DFT results

Fe$_2$SiO$_6$ in P4$_2$/mnm, no. 136 / r2SCAN+U / maximum local moment m$_{max}$ 3.42 Bohr magnetons / magnetization 0.00 T / ferromagnetic stabilization energy relative to the lowest competing magnetic order -27 meV per magnetic atom
NaLa$_3$Fe$_2$O$_9$ in P3c1, no. 158 / r2SCAN+U (remark: the magnetic order is undecided) / maximum local moment m$_{max}$ 3.60 Bohr magnetons / magnetization 0.00 T / ferromagnetic stabilization energy relative to the lowest competing magnetic order -1 meV per magnetic atom
Cr8O21 in P1 / r2SCAN+U / maximum local moment m$_{max}$ 2.33 Bohr magnetons / magnetization 0.00 T / ferromagnetic stabilization energy relative to the lowest competing magnetic order -3 meV per magnetic atom
TlCr$_2$F$_6$ in C2, no. 5 / r2SCAN+U / maximum local moment m$_{max}$ 3.08 Bohr magnetons / magnetization 0.00 T / ferromagnetic stabilization energy relative to the lowest competing magnetic order -6 meV per magnetic atom
vanadium tribromide (VBr$_3$) in P$\bar{3}$1m, no. 162 / r2SCAN+rVV10 / maximum local moment m$_{max}$ 1.82 Bohr magnetons / magnetization 0.00 T
silver chromium disulfide (AgCrS$_2$) in C2/m, no. 12 / GGA-PBE / maximum local moment m$_{max}$ 2.57 Bohr magnetons / magnetization 0.00 T / ferromagnetic stabilization energy relative to the lowest competing magnetic order -13 meV per magnetic atom [measured: AgCrS2 (R3m): ordered moment = 2.66 μB (for Cr, at 1.5 K, by neutron diffraction, on a powder)]
Bi2CuO4 in P4/ncc / r²SCAN / maximum local moment m$_{max}$ 0.62 Bohr magnetons / magnetization 0.00 T / ferromagnetic stabilization energy relative to the lowest competing magnetic order -11 meV per magnetic atom [measured: ordered moment = 0.85 μB (for Cu, by neutron diffraction)]
orthorhombic perovskite CaVO$_3$ / r2SCAN+U+rVV10 / maximum local moment m$_{max}$ 0.75 Bohr magnetons / magnetization 0.00 T / ferromagnetic stabilization energy relative to the lowest competing magnetic order -35 meV per magnetic atom